When L10 NiFe (P4/mmm) (started as P4/mmm) is calculated with r2SCAN meta-GGA, the N(E) within ~0.2 eV of EF is 0.543 states/eV per atom, the mean magnitude of the group velocity on the Fermi surface is 5.732 10⁵ m/s, the spin polarisation of the electronic states near the Fermi level is -56.33 % and the largest single-site spin moment (m_max) is 3.031 μ_B. When NiFe (alloy, Fm-3m) is measured, the ordered moment is 2.6 μB (for Fe, neutron diffuse scattering).